Calculated properties

TiSiC2 (P3m1), As substituting for C (next to 1 Si and 3 Ti), under -1.5% of biaxial strain in the (0001) plane (on the ordered crystal's own axes), 1 in 16 by DFT (PBEsol) => cell parameter a 3.131 Å, c lattice constant 10.93 Å, average distance from the impurity site to the 4 nearest atoms 2.315 Å, change in cell volume per atom 2.431 %
BiSb3Se6 (Cm) by PBE+D3(BJ) => cell parameter a 7.022 Å, b-axis lattice constant 4.054 Å, c lattice constant 18.91 Å
ordered Cd0.75Hg0.25Se (P3m1), Au substituting for Cd (site 1 of 3), 1 out of 12 by DFT (PBEsol) => cell parameter a 4.295 Å, c lattice constant 14.12 Å, average distance from the impurity site to the 4 nearest atoms 2.562 Å, change in cell volume per atom -0.863 %
Ni3Fe2 (R-3m) by DFT (PBE) => cell parameter a 2.511 Å, c lattice constant 30.99 Å
half-Heusler CoZrSb (F-43m) by r2SCAN meta-GGA => cell parameter a 6.065 Å; vs experiment: a = 6.074 Å (300 K, powder XRD)
GaInAsSb (R3m), Sn substituting for Ga, 1 out of 7 by DFT (PBEsol) => cell parameter a 4.362 Å, c lattice constant 21.28 Å, average distance from the impurity site to the 4 nearest atoms 2.778 Å, change in cell volume per atom 2.199 %
ZnGeN2 (R3m) by DFT-LDA => cell parameter a 3.157 Å, c lattice constant 15.60 Å
HgTe (P3m1) by DFT (PBEsol) => cell parameter a 4.608 Å, c lattice constant 7.572 Å
WMnCo2P2 (Pmn21) by DFT (PBEsol) => cell parameter a 3.542 Å, b-axis lattice constant 5.792 Å, c lattice constant 6.660 Å, density 10.18 g cm⁻³, nearest-neighbor distance averaged over all atoms 2.259 Å, mean W–neighbor distance (13 nearest neighbors) 2.652 Å
Cd2SSe (R-3m) by DFT (PBEsol) => cell parameter a 3.902 Å, c lattice constant 19.16 Å, density 6.625 g cm⁻³, nearest-neighbor distance averaged over all atoms 2.744 Å, shortest interatomic distance d_min 2.726 Å
ZrSiC2 (P63mc), La substituting for Zr, 1 out of 8 by DFT (PBE) => cell parameter a 3.376 Å, c lattice constant 11.17 Å, average distance from the impurity site to the 4 nearest atoms 2.362 Å, change in cell volume per atom 2.097 %
ordered Hf0.2Ti0.8N (R-3m), C substituting for N (site 3 of 3), 6.67% C-doped by r2SCAN meta-GGA => cell parameter a 3.047 Å, c lattice constant 37.21 Å, average distance from the impurity site to the 6 nearest atoms 2.115 Å, change in cell volume per atom 0.435 %
orthorhombic Sb2Se3 (Pnma) by r2SCAN+D3(BJ) => cell parameter a 12.03 Å, b-axis lattice constant 3.987 Å, c lattice constant 11.55 Å; vs experiment: a = 11.77, b = 3.962, c = 11.62 Å (diffraction, on the paper's own axes)
Al2GeSiO7 (Cm), F substituting for O (site 5 of 5), 3.57% F-doped by r2SCAN meta-GGA => cell parameter a 6.361 Å, b-axis lattice constant 7.807 Å, c lattice constant 5.004 Å, mean dopant–nearest-neighbour distance 1.667 Å, change in cell volume per atom 2.121 %
HfRuB (P-62m) by DFT (PBEsol) => cell parameter a 6.463 Å, c lattice constant 3.158 Å, density 12.66 g cm⁻³, nearest-neighbor distance averaged over all atoms 2.386 Å, mean Ru–neighbor distance (12 nearest neighbors) 2.633 Å
MgNa2C2O6 (R-3), Hg substituting for Na, 1 out of 8 by r2SCAN meta-GGA => cell parameter a 4.963 Å, c lattice constant 16.42 Å, average distance from the impurity site to the 6 nearest atoms 2.666 Å, change in cell volume per atom 3.195 %